Simulation summary

compound & space group & case & functional & remark & average volume per atom [Å³/atom] & measured \\
\hline
Cd3ZnS4 & #25 & - & MACE-MPA-0 (machine-learned potential) & - & 25 & - \\
VCr2SiC4 & #156 & - & r2SCAN meta-GGA & - & 10 & - \\
PtTe2 & P-3m1 & -2.4% biaxial strain in the (0001) plane & HSE06 hybrid DFT & - & 27 & unstrained PtTe2 (P-3m1): volume 24.43 Å³/atom (diffraction) \\
Ni2InSn & #187 & - & BEEF-vdW & - & 18 & - \\
ScZrZn4Ga2 & P-6m2 & - & r²SCAN+SOC & - & 17 & - \\
InSbS & #11 & - & DFT (PBEsol) & - & 27 & - \\
MgLa2InN & #123 & - & r2SCAN meta-GGA & - & 24 & - \\
Cu2MnSiS3Te & #8 & - & DFT-LDA & not the ground state & 19 & - \\
NiAs-type baria & - & +2% biaxial strain in the (10-10) plane & PET-OMAD-S+D3(BJ) (machine-learned potential) & - & 20 & - \\
SrPd4In & F-43m & - & DFT (PBEsol) & - & 18 & - \\
MnCoNi4 & #25 & at 20 GPa & vdW-DF2 & - & 11 & - \\
BaSeWO6 & P3 & - & r2SCAN meta-GGA & - & 16 & - \\
TiGaB & #187 & +0.5% biaxial strain in the (0001) plane & DFT-LDA & - & 12 & - \\
vacancy-ordered double perovskite cesium hexaiodotellurate(IV) & - & - & PET-MAD-S 1.6 (machine-learned potential) & - & 46 & - \\
In2TeN & #123 & - & PET-OMAD-S (machine-learned potential) & - & 22 & - \\
Fr2NaTlF6 & #225 & - & r2SCAN meta-GGA & - & 19 & - \\